First-principles data

AlInSbBi (space group Pmm2, no. 25), -0.8% biaxial strain in the (010) plane
functional: HSE06
calculated Eg^dir: 0.212 eV

MoWO4Cl4 (space group Pm)
functional: r2SCAN
remark: doubtful: it includes the strain energy of another functional's geometry
ΔHf: -1.71 eV atom⁻¹

MnCoAl (space group P4/nmm, no. 129)
functional: HSE12
remark: doubtful: it relaxed to a cell whose proportions differ from the given one's by over 8%
volume: 14.8 Å3/atom

Hf6Al3CN2 (space group C2/m, no. 12)
functional: PBEsol
remark: doubtful
ΔH_mix relative to Hf2AlN (R-3m) and Hf2AlC (R-3m): -20.48 meV/atom

YLuO3 (space group Pnma)
functional: HSE06
calculated band gap: 6.11 eV

Sr3CdIn6O12Te (space group R3m)
functional: PBEsol
volume: 22.0 Å3/atom

Ta2Si (space group I4/mcm, no. 140), +3% biaxial strain in the (001) plane, other dimensions held
functional: r2SCAN
average nearest-neighbour interatomic distance: 2.634 Å
shortest Ta–X distance (X in the first shell): 2.689 Å
first-shell Ta bond distance (max.): 3.359 Å

β-Sn (space group I41/amd), -0.5% uniaxial strain along [001]
functional: HSE06
remark: without LO-TO splitting
maximum zone-center phonon frequency (no LO-TO splitting): 127 cm^-1
experimental value: unstrained Sn (beta-Sn, body-centred tetragonal, I41/amd): highest zone-centre phonon = 125.1 cm⁻¹ (300 K, Raman scattering)

AgSn2Te3 (space group Immm, no. 71)
functional: LDA
calculated band gap: 0.00 eV

1T-VSe2 (space group P-3m1), +1% uniaxial strain along [0001]
functional: rVV10
N(E) within ~0.2 eV of EF: 0.530 states/eV per atom
avg. Fermi velocity vF: 2.884 10⁵ m/s
spin polarization near EF: 4.63 %
largest atomic spin magnetic moment: 0.820 μ_B
strain-induced change in total energy: 0.272 meV/atom
uniaxial stress σ (positive in tension): 0.358 GPa

Na2UO4 (space group I4/mmm, no. 139)
functional: r²SCAN+D3(BJ)
calculated band gap: 2.29 eV

CoCu2In (space group P4/mmm, no. 123)
functional: LDA
remark: doubtful: the average over energy may be far from the value at the Fermi level itself, and can even change the other way
N(E) within ~0.2 eV of EF: 0.400 states/eV per atom

ordered Sc0.4In0.2Al0.4N (space group R-3m, no. 166)
functional: r²SCAN0
calculated band gap: 2.97 eV

Mg5HgSe4Te2 (space group P3m1, no. 156)
functional: r2SCAN
calculated density: 4.240 g/cm3
average nearest-neighbour interatomic distance: 2.616 Å
a-axis lattice constant: 4.365 Å
c-axis lattice parameter: 21.20 Å
avg. NN distance at the Mg site (4 neighbors): 2.658 Å

CdBe5S5Se (space group P3m1, no. 156)
functional: PET-OMAD-S (machine-learned potential)
single-crystal elastic constant C44: 36.12 GPa
ν (Hill average): 0.267
longitudinal wave velocity of the polycrystalline aggregate: 6.418 km s⁻¹
transverse sound velocity vt of the polycrystalline aggregate: 3.621 km s⁻¹
θD from elastic constants: 474.4 K

zinc-blende AlN, +1.5% uniaxial strain along [111], other dimensions held
functional: PBE0
calculated Eg^dir: 6.320 eV
experimental value: AlN (F-43m): smallest direct gap = 5.93 eV (film, spectroscopic ellipsometry)

LaNiSi2 (space group R-3m, no. 166)
functional: r2SCAN
volume: 18.2 Å3/atom

Ag2SbS3 (space group Imm2, no. 44)
functional: HSEsol
remark: doubtful: it relaxed to a cell whose proportions differ from the given one's by over 8%
calculated band gap: 0.00 eV

IrSnTe4 (space group C2/m, no. 12), +1.5% uniaxial strain along [001]
functional: r2SCAN
volume: 28.7 Å3/atom

TaW2MoN4 (space group Amm2)
functional: PBEsol
bulk modulus K: 384 GPa

ordered Sn0.5Ge0.5N (space group I-42d, no. 122), on the lattice of ZnGeN2
functional: r2SCAN
lowest q = 0 optical phonon frequency ν_opt (minus sign if imaginary): -314.4 cm^-1

ordered SrCdSi0.5Ge0.5 (space group P4mm, no. 99)
functional: HISS
calculated band gap: 0.00 eV

Sn2PbSiO8 (space group C2/m)
functional: r2SCAN
calculated density: 7.349 g/cm3
average nearest-neighbour interatomic distance: 1.908 Å
a-axis lattice constant: 9.111 Å
b lattice parameter: 6.284 Å
c-axis lattice parameter: 4.741 Å
conventional unit cell angle β: 90.47 °

ordered Hf0.2Zr0.8Se2 (space group P-3m1, no. 164)
functional: r²SCAN+rVV10
calculated Eg^dir: 1.333 eV